DFT results

According to r2SCAN-L, monoclinic In6N2P3Sb (Pm) has a density of states within about 0.4 eV of the Fermi level of 0.090 states/eV per atom.
According to r2SCAN meta-GGA, a sheet of GeBiSbS4 has a formation energy of -0.24 eV/atom.
At the HSE06+D3 level, triclinic C6H12N2PdS4 (P-1) (at 6 gigapascals) shows a lattice constant a of 5.878 Å, a lattice constant b of 6.689 Å, a lattice constant c of 6.850 Å, a density of 2.585 g/cm³, a mean distance to the nearest neighbour of 1.268 Å and a shortest distance from Pd to its first shell of neighbours of 2.284 Å. As measured, C6H12N2PdS4 (P-1) has a = 6.482, b = 7.034, c = 7.68 Å (295 K, X-ray diffraction, on the paper's own axes).
At the r2SCAN+SOC level, rhombohedral MgTa2Pt4Zn (R-3m) shows a density of states within about 0.2 eV of the Fermi level of 0.586 states/eV per atom.
According to PET-OMat-S (machine-learned potential), trigonal Mg3Cd2HgSe6 (P3m1) has a bulk modulus of 44 GPa.
At the r2SCAN meta-GGA level, tetragonal YScAu2Cd2 (P4/mmm) (-1.5% biaxial strain parallel to (110)) shows a calculated band gap of 0.00 eV.
According to r2SCAN meta-GGA, orthorhombic TiPtSi2 (Pmmm) (ε_[010] = -3%, uniaxial) has a density of states within about 0.2 eV of the Fermi level of 0.517 states/eV per atom, a mean Fermi velocity of 5.201 10⁵ m/s, an energy relative to the unstrained cell of 1.977 meV/atom and a uniaxial stress, positive in tension of -1.674 GPa.
At the r2SCAN meta-GGA level, orthorhombic V15Co (Cmmm) shows a calculated band gap of 0.00 eV.
According to DFT (PBEsol), Zn4S2SeTe (Ama2) (remark: doubtful: it relaxed to a cell whose proportions differ from the given one's by over 8%) has a volume of 22.1 Å³/atom.
According to DFT (PBEsol), Mg6MnO8 (Fm-3m) (-0.5% uniaxial strain along [001]) (remark: doubtful: the differences between the cells may be largely numerical noise or rounding) has an orbital moment of the most magnetic element of -0.016 μB.
According to MACE-MPA-0 (machine-learned potential), tetragonal SrCdO2 (P4/mmm) has a volume of 15.6 Å³/atom.
At the r2SCAN+rVV10 level, monoclinic CrIBr2 (C2) (magnetic moments reversed on every other (001) plane) shows a largest spin moment on one atom of 3.008 μB and an energy relative to the ferromagnetic start of 0.65 meV per Cr atom.
At the rev-vdW-DF2 level, orthorhombic SrBi2S4 (Cmcm) shows an energy relative to the R3m structure of -200.2 meV/atom.
According to mBEEF, orthorhombic Pt2CoPdNi4Si4 (Fmm2) has a density of states within about 0.4 eV of the Fermi level of 0.377 states/eV per atom.
According to SevenNet-l3i5 (machine-learned potential), orthorhombic Co4Pd3Ni (Immm) (remark: without LO-TO splitting) has a highest zone-center phonon frequency of 263 cm-1.
According to CHGNet 0.3.0 (machine-learned potential), tetragonal Pb2NbIrO6 (P4/mmm) (ordered P4/mmm structure with 33% unlike-atom pairs) has a volume of 13.5 Å³/atom.
At the r2SCAN meta-GGA level, orthorhombic Mo2NiPt (Pmm2) shows a density of states within about 0.2 eV of the Fermi level of 0.767 states/eV per atom and a mean Fermi velocity of 3.463 10⁵ m/s.
At the r2SCAN+rVV10 level, Ti4AlC2O (P-6m2) (on the lattice of Ti4GaC2O) shows a density of states within about 0.2 eV of the Fermi level of 0.358 states/eV per atom.
According to r2SCAN meta-GGA, Fe3Pt2Pd3 (P-4m2) (on the lattice of Fe3Pt2Ni3) has a density of states within about 0.2 eV of the Fermi level of 0.627 states/eV per atom, a spin polarisation near the Fermi level of -52.44 % and a largest spin moment on one atom of 3.153 μB.
According to r2SCAN meta-GGA, tetragonal Y2Zn2In (P4/mbm) has a bulk modulus of 70 GPa.
At the r2SCAN meta-GGA level, chalcopyrite-type CuPN2 ((001) plane strained biaxially by +2.4%, remaining dimensions unchanged) shows an onset of strong absorption (10 per μm) of 3.390 eV, a reflectance at 589 nm of 19.17 %, a refractive index at 589 nm of 2.557, an extinction coefficient at 589 nm of 0.000, a refractive index at 193 nm of 2.275 and an extinction coefficient at 193 nm of 0.772.
At the DFT (PBEsol) level, MnCo15 (Pm-3m) shows a volume of 10.7 Å³/atom.
At the DFT (PBEsol) level, hexagonal CaCuBi (P6_3mc) shows a volume of 22.9 Å³/atom.
According to PET-OMat-S (machine-learned potential), Nb5CoSi2 (P-4m2) has an elastic constant C44 of 41.83 GPa, a Poisson's ratio (Hill average) of 0.326, a longitudinal speed of sound in a polycrystal of 5.909 km/s, a transverse speed of sound in a polycrystal of 3.003 km/s and an elastic Debye temperature of 397.9 K.
At the PET-OMat-S (machine-learned potential) level, InGaAl5P7 (R3m) shows a volume of 21.6 Å³/atom.
At the r2SCAN meta-GGA level, vacancy-ordered double perovskite Rb2SeBr6 (Fm-3m) (ε_[111] = -1.2%, uniaxial) (remark: doubtful) shows a mean electron effective mass of 0.38 m_e.
At the MACE-MPA-0+D3(BJ) (machine-learned potential) level, zinc-blende CdTe (F-43m) shows a volume of 35.1 Å³/atom. Measurements on CdTe (F-43m) find a volume of 34.01 Å³/atom (diffraction).
At the DD-r2SCANH level, trigonal BaInAlF6 (P312) shows a calculated band gap of 6.77 eV.
According to rVV10, triclinic C3H6Cl6Si3 (P-1) (at 1 gigapascals) has a lowest optical phonon at the zone centre (negative if imaginary) of 50.54 cm⁻¹.
At the DFT (PBEsol) level, trigonal ZnHg2SSe2 (P3m1) shows a calculated band gap of 0.00 eV.
According to r2SCAN meta-GGA, TiAl3-type VPt3 (+1.2% biaxial strain parallel to (001)) has a net magnetic moment of 0.26 μB/atom. Experimentally, unstrained VPt3 (I4/mmm) has a saturation moment per atom of 0.025 μB (4.2 K, high-field magnetization to 150 kOe).
According to MEAM (force field), rhombohedral Pt (platinum) (R-3m) has a volume of 15.0 Å³/atom. In the lab, Pt (Fm-3m) shows a volume of 15.09 Å³/atom (diffraction).